Simulation summary

indium gallium aluminum arsenide (InGa2AlAs4) (Pm) (+1.5% uniaxial strain parallel to [100]) was studied in PET-OMat-S (machine-learned potential), where its average volume per atom equals 25.4 Å³ per atom.

Within r²SCAN, RuTi6TeSe (P-6) is found to have an average volume per atom of 16.9 Å³ per atom.

titanium carbide (Ti6C) (P-31m) was studied in PBEsol, where its average volume per atom equals 15.3 Å³ per atom.

Ag8CuSn3 (P3m1) was studied in rVV10, where its average volume per atom equals 20.3 Å³ per atom.

aluminum tantalum carbide (Al2TaC2) (Immm) (under an applied pressure of 3 GPa) was studied in HSE06, where its average volume per atom equals 11.6 Å³ per atom.

Within r²SCAN, the Ni-Au-Ag-Sn compound Ni3Au2AgSn2 (Amm2) is found to have an average volume per atom of 16.0 Å³ per atom.

Within mBEEF, MoPt (Pmma) is found to have an average volume per atom of 14.7 Å³ per atom.

Within PBEsol, the Ti-W-Ru-Co compound TiWRu3Co3 (P-4m2) ((100) plane strained biaxially by -1%) is found to have an average volume per atom of 12.4 Å³ per atom.

Within MACE-MPA-0 (machine-learned potential), the Hf-V-Mo-W compound HfV8Mo2W (P3m1) (under an applied pressure of 5 GPa) is found to have an average volume per atom of 14.3 Å³ per atom.

Within HSE12s, the Cd-Zn compound Cd6Zn (R-3) is found to have an average volume per atom of 21.7 Å³ per atom.

W2Co3Ag3 (Amm2) (at 7.5 GPa) was studied in MS1, where its average volume per atom equals 13.6 Å³ per atom.

Within PBEsol, niobium arsenide (NbAs) (I41md) (-0.75% uniaxial strain parallel to [110]) is found to have an average volume per atom of 17.1 Å³ per atom. In the lab, unstrained NbAs (I41md) shows a volume of 17.39 Å³/atom (diffraction).